DFT results

FeCoB2(010) surface [Amm2], 4.3 Å film | DFT-PBE | E_vac − EF 4.65 eV
HfNi2Sb [P63/mmc], (10-10) surface, 11.0 Å film | DFT-PBE | E_vac − EF 3.82 eV
ordered PdGe0.5Si0.5(010) surface [Pmc2_1], 18.5 Å film | PBE+rVV10L | E_vac − EF 4.36 eV
fcc Cu(311) surface, 7.5 Å film | DFT-PBEsol | E_vac − EF 4.64 eV [expt.: work function = 4.42 eV ((311) face)]
Ni2Cu3(001) surface [C2/m], 5.3 Å film | PW91 | E_vac − EF 4.44 eV
NbWS2Se2 [Cm], 2D sheet, 1 layer | PBE+D3(BJ) (remark: doubtful) | E_vac − EF 5.78 eV
rock-salt ScC(001) surface [Fm-3m], 18.5 Å film | DFT-PBEsol | E_vac − EF 4.26 eV
vulcanite (CuTe), 2D sheet, 3 layers | revPBE+D3(BJ) | E_vac − EF 4.34 eV